First-principles data

## Al2Ga2Sr3 (C2/m, no. 12)
r²SCAN results
formation energy: -0.36 eV per atom

## Ca5Y (P4/mmm, no. 123)
r²SCAN results
formation energy: 0.05 eV per atom

## C9H12N2O5 (P21, no. 4)
r2SCAN+rVV10 results
formation energy: -0.47 eV per atom

## MgRuSb (P4/nmm, no. 129)
r²SCAN results
formation energy: -0.36 eV per atom

## H2MoNpO6 (P-1, no. 2)
r2SCAN+U results
formation energy: -2.10 eV per atom

## Sc2CuZn2 (C2/m)
r²SCAN results
formation energy: -0.29 eV per atom

## CsF5Tl2Zn (I4/mcm, no. 140)
r²SCAN results
formation energy: -2.35 eV per atom

## O4PdRu (Cmmm, no. 65)
r²SCAN results
formation energy: -0.84 eV per atom

## F5NaORb2Sn (I4mm, no. 107)
r²SCAN results
formation energy: -2.76 eV per atom

## FeHfSc2 (Pnma, no. 62)
r²SCAN results
formation energy: 0.07 eV per atom

## KO16Ti8 (P-1, no. 2)
r2SCAN+U results
formation energy: -3.22 eV per atom

## TaVP (P-62m)
r²SCAN results
formation energy: -0.89 eV per atom

## C6H15Cl2N (P-1, no. 2)
r2SCAN+rVV10 results
formation energy: -0.27 eV per atom

## Pd3In (Pm-3m)
r²SCAN results
formation energy: -0.47 eV per atom
experiment: Pd3In (I4/mmm): formation enthalpy -212.6 kJ/mol (powder, 320 K, liquid-tin solution calorimetry)

## Ca2Ir3MnSi4 (P-4m2, no. 115)
r²SCAN results
formation energy: -0.82 eV per atom

## Cs2TeI2Cl4 (I4/mmm)
r2SCAN+rVV10 results
formation energy: -1.38 eV per atom

## Fr3Ca2I2Br5 (I4/mmm)
r2SCAN+rVV10 results
formation energy: -2.11 eV per atom

## CuF4Pb (I4/mcm, no. 140)
r²SCAN results
formation energy: -2.21 eV per atom

## Ni2PtV (I-4m2, no. 119)
r²SCAN results
formation energy: -0.38 eV per atom

## Am3B6O16Si2 (P-1, no. 2)
r²SCAN results
formation energy: -2.83 eV per atom

## CeB6 (Pm-3m)
r²SCAN results
formation energy: -0.58 eV per atom
experiment: formation enthalpy -351.6 kJ/mol, or -0.5206 eV/atom (298 K)

## UW4C4 (P4/m)
r²SCAN results
formation energy: -0.17 eV per atom

## La2TeO6 (P21/c)
r²SCAN results
formation energy: -2.70 eV per atom

## ordered Ta0.5Nb0.5W2 (C2/m, no. 12)
r²SCAN results
formation energy: -0.09 eV per atom